First-principles data

cubic perovskite lead metastannate
functional: BLYP
average volume per atom: 15 A^3/atom
observed: PbSnO3 (Fd-3m): volume = 15.39 Å³/atom (diffraction)

TiAs (P63/mmc), -2% biaxial strain in the (0001) plane
functional: PET-OMat-S (machine-learned potential)
average volume per atom: 17 A^3/atom